We ran PBE on Ta8C5 (space group R-3m) and found that its volume is 13 Å^3/atom. When LiCoF4 (space group P2_1/c) is calculated with PBE (remark: not the ground state), the volume is 11 Å^3/atom. Measurements on it find a volume of 10.61 Å³/atom (diffraction). We ran PBEsol on CuAl2-type Ta2Ni and found that its volume is 15 Å^3/atom. When it is measured, the volume is 15.69 Å³/atom (diffraction). We ran rigid-ion Morse (force field) on LiCrO2 (space group C2/m) and found that its volume is 9 Å^3/atom. In experiments on LiCrO2 (R-3m), the volume is 8.76 Å³/atom (diffraction). When CdIn2SnO6 (space group P-6m2) is calculated with MACE-MPA-0 (machine-learned potential), the volume is 14 Å^3/atom. When YSc4GaN6 (space group Cmmm) (+1.6% biaxial strain in the (010) plane) is calculated with r2SCAN+rVV10, the volume is 12 Å^3/atom. When ZrNbCl6 (space group Fm-3m) is calculated with PBE, the volume is 30 Å^3/atom. We ran SevenNet-l3i5 (machine-learned potential) on TaW4C5 (space group P-6m2) (+1.5% biaxial strain in the (0001) plane) and found that its volume is 11 Å^3/atom. When SnSiO4 (space group I4_1md) is calculated with r2SCAN, the volume is 10 Å^3/atom. We ran PBE on SnZnSe2 (space group R-3m) and found that its volume is 23 Å^3/atom. We ran PBE+D3(BJ) on TaPt3Se8 (space group P2/m) ((100) biaxial strain, ε = +2.4%) and found that its volume is 21 Å^3/atom. We ran PBEsol on Pb2SSe (space group P4/mmm) and found that its volume is 27 Å^3/atom. We ran PBE on Mg4MnO5 (space group R-3m) (uniaxial strain ∥ [0001]: +0.8%) and found that its volume is 10 Å^3/atom. When BaPt2S3 (space group P4_12_12) ((001) biaxial strain, ε = +1.6%) is calculated with PBE, the volume is 25 Å^3/atom. In experiments on unstrained BaPt2S3 (P41212), the volume is 23.55 Å³/atom (diffraction). We ran PBE on rutile GeO2 (space group P4_2/mnm) ((001) biaxial strain, ε = +2.4%) and found that its volume is 10 Å^3/atom. Experimentally, unstrained GeO2 (P42/mnm) has a volume of 9.26 Å³/atom (diffraction). We ran PBE on FeCo7 (space group Fmmm) ((010) biaxial strain, ε = -3%) and found that its volume is 11 Å^3/atom.